Computed values

GaAl2P2As (space group P3m1) / rSCAN / CBM effective mass: 0.34 m0
tantalum vanadium nitride TaVN2 (space group P-6m2) / GGA-PBEsol (remark: without LO-TO splitting) / highest Γ-point phonon frequency: 652 cm-1
zinc blende ZnO, at a pressure of 5 GPa / WC / directionally averaged hole effective mass (harmonic mean): 0.362 m0; vs expt.: ZnO (wurtzite, P63mc) at ambient pressure: hole mass = 0.59 m_e (single value)
scandium monosulfide (space group P6_3/mmc) / PET-OMAD-S (machine-learned potential) / atomic volume: 17.4 Å³/atom; vs expt.: ScS (Fm-3m): volume = 17.23 Å³/atom (diffraction)
AuSb2 (space group Pa-3), at 8 GPa / r2SCAN meta-GGA / atomic volume: 23.5 Å³/atom; vs expt.: AuSb2 (Pa-3) at ambient pressure: volume = 24.60 Å³/atom (diffraction)
indium copper sulfide InCuS2 (space group P3m1) / GGA-PBEsol / GH: 17.28 GPa / Hill Young's modulus EH: 48.55 GPa / second-order elastic constant C11: 113.0 GPa / second-order elastic constant C12: 74.70 GPa / second-order elastic constant C13: 63.04 GPa
germanium carbide (space group R-3m), biaxially strained by +1.2% in the (0001) plane / GGA-PBEsol / unit-cell edge length a: 3.259 Å / c: 16.34 Å / theoretical density: 5.610 g/cm3 / average nearest-neighbour interatomic distance: 1.788 Å / min. Ge–1NN distance: 2.014 Å / maximum first-shell Ge–neighbour separation r_max: 2.014 Å
rock salt scandium nitride (space group Fm-3m), +2% uniaxial strain parallel to [001] / GGA-PBE / atomic volume: 11.6 Å³/atom; vs expt.: unstrained ScN (Fm-3m): volume = 10.94 Å³/atom (diffraction)
gallium aluminum arsenide GaAl2As3 (space group P3m1) / HSE06@PBE / theoretical minimum direct energy gap: 1.888 eV
L12 LuAl3 / r2SCAN meta-GGA / Drude ħω_p (rms average over x, y and z): 6.214 eV / orientationally averaged ρλ figure of merit: 13.39 10⁻¹⁶ Ω m² / polycrystalline Poisson's ratio ν (Hill average): 0.169 / longitudinal wave velocity of the polycrystalline aggregate: 5.647 km s⁻¹ / polycrystalline transverse sound velocity: 3.563 km s⁻¹ / elastic-constant Debye temperature TD: 445.6 K
strontium cadmium silicide SrCd2Si2 (space group I4/mmm) / GGA-PBEsol / second-order elastic constant C33: 92.07 GPa / second-order elastic constant C44: 33.27 GPa / polycrystalline Poisson's ratio ν (Hill average): 0.300 / longitudinal wave velocity of the polycrystalline aggregate: 4.211 km s⁻¹ / polycrystalline transverse sound velocity: 2.250 km s⁻¹ / elastic-constant Debye temperature TD: 267.3 K
fluorite-type niobium dihydride (space group Fm-3m) / GGA-PBEsol / unit-cell edge length a: 4.518 Å / theoretical density: 6.836 g/cm3 / average nearest-neighbour interatomic distance: 1.956 Å; vs expt.: a = 4.55 Å (CaF2 type)
LaRu2Si2 (space group I4/mmm) / GGA-PBEsol / atomic volume: 17.4 Å³/atom
W2NbCN2 (space group P3m1) / PET-OMat-S (machine-learned potential) / formation energy from the elements: -0.47 eV atom⁻¹
ordered In0.5Sc0.5N (space group P3m1) / GGA-PBEsol / bulk modulus B0: 140 GPa
NaCl-type hafnium carbide / GGA-PBEsol / DOS within ~0.4 eV of EF: 0.151 states/eV per atom / Drude ħω_p (rms average over x, y and z): 3.542 eV / orientationally averaged ρλ figure of merit: 27.29 10⁻¹⁶ Ω m²
hcp zinc / r2SCAN meta-GGA / atomic volume: 14.6 Å³/atom; vs expt.: volume = 15.21 Å³/atom (diffraction)
TiCoAs (space group F-43m), on the lattice of TiCoSb / WC / theoretical minimum direct energy gap: 1.649 eV
vanadium molybdenum aluminum nitride V3MoAl2N2 (space group P3m1) / MACE-MPA-0 (machine-learned potential) / bulk modulus B0: 211 GPa
zirconium vanadium tungsten carbide ZrVWC2 (space group R3m) / PET-OMat-S (machine-learned potential) / second-order elastic constant C44: 103.9 GPa / polycrystalline Poisson's ratio ν (Hill average): 0.275 / longitudinal wave velocity of the polycrystalline aggregate: 6.293 km s⁻¹ / polycrystalline transverse sound velocity: 3.504 km s⁻¹ / elastic-constant Debye temperature TD: 503.4 K
fluorite-type ScH2 (space group Fm-3m) / r2SCAN meta-GGA / DOS within ~0.2 eV of EF: 0.223 states/eV per atom / average vF: 5.923 10⁵ m/s
barium magnesium antimonide BaMg2Sb2 (space group P-3m1) / LAK / theoretical minimum direct energy gap: 1.984 eV
RhPt (space group P4/mmm) / PET-OMAD-S (machine-learned potential) / polycrystalline transverse sound velocity: 2.700 km s⁻¹ / elastic-constant Debye temperature TD: 371.0 K
ordered InP0.5As0.5 (space group P3m1) / HSE06@PBE / theoretical minimum direct energy gap: 0.746 eV